- Co1 Ni1 Si2(110) (No. 25), 6.5 Å film: r2SCAN+rVV10 calculated band gap 0.00 eV
- Ca2 Hf1 Te6 Zr1 (No. 14): DFT-PBE calculated band gap 0.23 eV
- wurtzite CdS (P63mc): revPBE+D3 calculated band gap 1.34 eV [measured: band gap 2.58 eV (at 1.3 K)]
- Sb, film, in (0001) orientation,, about 11 Å thick, with Sn for the outermost Sb: WC calculated band gap 0.00 eV
- Pb1 Se2 Sn1(100) (No. 129), 4.3 Å film: DFT-PBE calculated band gap 1.30 eV
- K1 Na2 Nb3 O9 (No. 156): DFT-PBE calculated band gap 2.41 eV
- C2 Cd1 O6 Zn1 (No. 148): RPBE calculated band gap 2.98 eV
- InGa2Sb3 (Imm2): DFT-PBEsol calculated band gap 0.00 eV